Calculated properties

## Mg2VO3 [Immm]
HSE06 hybrid DFT results
E_form: -2.69 eV atom⁻¹

## CuSbS [Pnma]
r2SCAN+rVV10 results
B0: 67 GPa

## Ti2WO6 [P42/mnm]
r2SCAN meta-GGA results
magnetic moment per atom: 0.00 μB per atom

## La-Zn-Al compound La₃Zn₉Al₂ [Immm, No. 71]
r2SCAN+rVV10 results
E_form: -0.36 eV atom⁻¹

## Sr₂Sc₂O₅ (strontium scandium oxide) [C2/m, No. 12]
r2SCAN meta-GGA results
B0: 88 GPa

## ErPdGa [Pnma]
r2SCAN meta-GGA results
crystallographic density Dx: 10.00 g/cm^3
energy above the lowest-energy combination of other phases: -40 meV atom⁻¹
total DOS at the Fermi energy: 0.52 per eV per atom

## La-Mg-Hg compound LaMgHg [P6̄2m, No. 189]
a learned potential, on slabs that it relaxed and DFT didn't results
weighted surface energy ⟨γ⟩ from the Wulff construction (slabs optimised with an ML potential, not with DFT): 1.06 J/m²
percentage area of the dominant form in the equilibrium habit, from slabs optimised with a machine-learned interatomic potential and not DFT: 40 %
flatness of the Wulff construction from slabs optimized with a machine-learned interatomic potential and not with DFT: 1
elongation of the Wulff construction from slabs optimized with a machine learning interatomic potential but not with DFT: 1.03
Wulff particle sphericity Ψ (surface slabs relaxed by a machine-learning force field, not DFT): 0.97

## tetragonal strontium nickel molybdate
r2SCAN+U+rVV10 results
crystallographic density Dx: 5.86 g/cm^3
energy above the lowest-energy combination of other phases: -32 meV atom⁻¹

## Ti₃Sn₅S₁₂ (titanium tin sulfide) [Pm, No. 6], (1 0 1̄) face
r2SCAN+rVV10 results
remark: may be polar
γ_surf: 0.33 J/m²

## Bi₂Te₂S [R3̄m, No. 166]
HSE06+D3 results
theoretical band gap Eg: 0.44 eV
experiment: band gap = 0.22 eV (polycrystal, from the Seebeck coefficient against temperature)

## Bi₁₁GaF₃₆ (bismuth gallium fluoride) [C2, No. 5], (0 0 1) face
r2SCAN meta-GGA results
γ_surf: 0.36 J/m²

## Ba₁₆Al₃₁SbO₆₄ [P1, No. 1]
r2SCAN meta-GGA results
E_form: -3.27 eV atom⁻¹

## lithium metaarsenate [C2/c, No. 15]
r2SCAN meta-GGA results
magnetic moment per atom: 0.00 μB per atom

## Fe-Pt compound Fe₅Pt₃ [Cmmm, No. 65]
r2SCAN meta-GGA results
shear modulus: 54 GPa
Young's modulus (Y): 149 GPa

## Sc-Au-In compound ScAu₂In [Fm3̄m, No. 225], neutral Sc vacancy defect, Sc-rich limit
r2SCAN meta-GGA results
defect formation enthalpy ΔHf: 2.72 eV

## magnesium indium sulfide(2 1 0) slab [P4₁22, No. 91]
r2SCAN+rVV10 results
remark: about 0.5 eV less on a face of like energy
semi-local DFT ionization potential (IP): 6.72 eV
E_vac − E_CBM (semilocal DFT): 5.10 eV